Calculated properties

1. Ca6GaN5 in P63/mcm, neutral nitrogen vacancy: r2SCAN meta-GGA (remark: unsure) change of the net moment by a vacancy 0.00 μB
2. Tb2Ti2O7 in Fd-3m: r2SCAN meta-GGA (remark: 4f moments left out) magnetic moment 0.00 μB/atom
3. Ti3GaC in Pm-3m, (100) slab: r2SCAN meta-GGA surface energy 1.97 J/m2
4. MnPt2 in I41/amd, (116) surface: r2SCAN meta-GGA surface energy 1.76 J/m2
5. Li7FeTa8O24 in P1: HSEsol volume 10.2 Å³/atom
6. LaCuOTe in P4/nmm: r²SCAN+rVV10 magnetic moment 0.00 μB/atom
7. Nd3B2N4 in Immm: r2SCAN meta-GGA formation energy -1.49 eV/atom
8. KNa2FeO3 in Pnma: r²SCAN+U volume 14.7 Å³/atom [observed: volume 14.69 Å³/atom (diffraction)]
9. Y2Mn2Co15 in R-3m, (0001) slab: r2SCAN meta-GGA surface energy 2.22 J/m2
10. Zr2N in P42/mnm, (110) slab: r2SCAN meta-GGA work function 3.32 eV
11. BiGa15N16 in Im-3m: r²SCANh formation energy -0.05 eV/atom
12. D8₈ Mn5Si3, transition: Curie: r²SCAN disordered spins mean-field Curie temperature from disordered spins 1094 K
13. PrPt3Cu2 in P6/mmm: r2SCAN meta-GGA shear modulus 73 GPa, Young's modulus 192 GPa
14. Zr3Al3C5 in P63/mmc: DFT (PBEsol) bulk modulus 206 GPa [observed: bulk modulus 202 GPa (ceramic)]
15. InN in F-43m: r2SCAN meta-GGA volume 15.6 Å³/atom [observed: InN (P63mc): volume 15.39 Å³/atom (diffraction)]
16. rhombohedral As2Te3, (0001) slab, against: water: HSE06, as a correction to r²SCAN+rVV10 ionisation energy by HSE06 4.44 eV, electron affinity by HSE06 4.16 eV
17. In2AlN3 in Imm2, (010) slab: r²SCAN+rVV10 surface energy 1.95 J/m2
18. Sc4Rh3Cu in P4/mmm: r2SCAN meta-GGA bulk modulus 132 GPa
19. Mg5SeS4 in R-3m: DD-RSH-CAM with spin-orbit coupling calculated band gap 3.36 eV
20. FeCo6Al5 in Cmmm: r2SCAN meta-GGA mean energy of a set of vacancies 1.56 eV
21. HfMoTc in Imma, (013) surface: r2SCAN meta-GGA work function 4.00 eV
22. HoPdIn in P-62m, (30-32) slab: r2SCAN meta-GGA work function 3.74 eV
23. Ga2GeO5 in Cmcm: HSE06 hybrid DFT calculated least direct gap 4.76 eV
24. Y3NiAl3Ge2 in P-62m: r2SCAN meta-GGA shear modulus 63 GPa, Young's modulus 153 GPa
25. ZrZn2Ga in P4/mmm: r2SCAN meta-GGA formation energy -0.47 eV/atom
26. Sr(NO3)2 in Pa-3, (100) slab: r2SCAN meta-GGA surface energy 0.28 J/m2
27. Zn2GaO2N in Cmc21: DD-RSH-CAM with spin-orbit coupling calculated excess of the least direct gap over the band gap by DD-RSH-CAM 0.00 eV
28. Y6FeBi2 in P-62m: r2SCAN meta-GGA magnetic moment 0.05 μB/atom
29. Rb3Ta(O2)4 in I-42m: r²SCAN+rVV10 elongation of the equilibrium shape 1, flatness of the equilibrium shape 1.09, share of the equilibrium shape on its main form of face 54 %, mean surface energy of the equilibrium shape 0.46 J/m², formation energy of a 5 nm particle -1.556 eV per atom, sphericity of the equilibrium shape 0.94
30. MnP-type IrSi in Pnma: DFT-LDA bulk modulus 238 GPa
31. PbAs2O4 in P21/c, Ge on As's site: r²SCAN+rVV10, against HSE06's band edges defect's deepest level, from the nearer band edge 1.23 eV, defect's donor level, below the conduction-band bottom 3.25 eV, dopant acceptor level above the valence-band top 1.23 eV
32. NiWO4 in P2/c: r²SCAN+U+rVV10 elongation of the equilibrium shape 1.1, flatness of the equilibrium shape 1.22, share of the equilibrium shape on its main form of face 24 %, mean surface energy of the equilibrium shape 1.18 J/m², formation energy of a 5 nm particle -1.844 eV per atom, sphericity of the equilibrium shape 0.93